First-principles data

With DFT (r2SCAN), we obtain for a (010) slab of Mn3Ga2Al in Cmmm (11.4 Å thin film) a net magnetic moment μ of 1.6 μB/atom.
Calculations on a 2D sheet of InGa5TeSe5 with DFT (LDA) (remark: doubtful) yield an electron affinity χ of 4.2 eV.
Calculations on a (010) slab of PdSnS in Pca2_1 (12.2 Å thin film) with HISS (remark: doubtful: the k-points may have missed a band edge, or a crossing of bands) yield an electron affinity χ of 3.8 eV.
With optB88-vdW, we obtain for a neutral C interstitial (C_{i}) in Hf6ZrC3N4 in C2/m (42-atom host supercell, chemical potentials taken from the elemental phases) (remark: doubtful: it includes the strain energy of another functional's geometry) a formation energy E_f of 4.4 eV.
Calculations on a 2D sheet of Bi3SbGa2Te9 in Cm (layer number N = 1) with DFT (r2SCAN) yield a calculated bandgap of 0.5 eV.
Calculations on a (001) slab of Al5Se8 in F-43m (10.4 Å thin film) with DFT (LDA) yield a density of states within about 0.2 eV of the Fermi energy of 0.283 states/eV per atom.
Calculations on a neutral vacant Cd site (Va_{Cd}) (site 1 of 2) in Mg2Cd3S5 in Imm2 (30-atom supercell) with OFR2 (remark: doubtful: the moment doesn't fit the electron count, so bands are partly filled on this k-mesh) yield a calculated maximum gap around the Fermi energy of 1.748 eV and a calculated HOMO-LUMO gap of 0.000 eV.
With rVV10, we obtain for MgSc4Zr in P4/mmm a calculated bandgap of 0.0 eV.
With DFT (LDA), we obtain for Zn4TeSe3 in R-3m (remark: doubtful: it includes the strain energy of another functional's geometry) an E_f of -0.5 eV/atom.
With LC-ωPBE, we obtain for a neutral Ti antisite on the Si site (Ti_{Si}) in Ti3SiO8 in P2/m (48-atom supercell) a calculated maximum gap around the Fermi energy of 8.689 eV and a calculated HOMO-LUMO gap of 8.689 eV.
Calculations on a (100) slab of RhPt2B in Pmmn (4.2 Å thin film) with DFT (r2SCAN) yield a work function Φ of 5.1 eV.
With DFT (r2SCAN), we obtain for Au incorporated on the Ag sublattice (Au_{Ag}) in CuAl2-type AgIn2 (substitution level 1/8) (remark: doubtful: the k-mesh, or the interpolation on it, may be too coarse) a lattice constant a of 6.909 angstrom and a unit-cell edge length c of 5.625 angstrom.
Calculations on NbW2CrN2 in P4mm with DFT (PBEsol) yield a density of states within about 0.4 eV of the Fermi energy of 0.505 states/eV per atom, a DOS spin polarization near EF of 24.29 % and a largest local spin magnetic moment μ_spin of 1.786 μ_B.
Calculations on Se incorporated on the S sublattice (Se_{S}) (next to 3 Cd and 3 Pb) in Pb2CdS3 in P-3m1 (substitution level 1/27) with DD-r2SCANH yield a calculated maximum gap around the Fermi energy of 1.431 eV and a calculated HOMO-LUMO gap of 1.431 eV.
Calculations on a (100) slab of In4GaAs5 in I-4 (4.7 Å thin film) with HISS yield a calculated bandgap of 0.0 eV. Experimentally, In0.8Ga0.2As (alloy, zinc blende, F-43m) has a band gap of 0.56 eV (film, 77 K, photoluminescence).
With r2SCAN+SOC, we obtain for a (11-20) slab of Nb2WCN2 in P-6m2 (8.8 Å thin film) a density of states within about 0.2 eV of the Fermi energy of 0.404 states/eV per atom.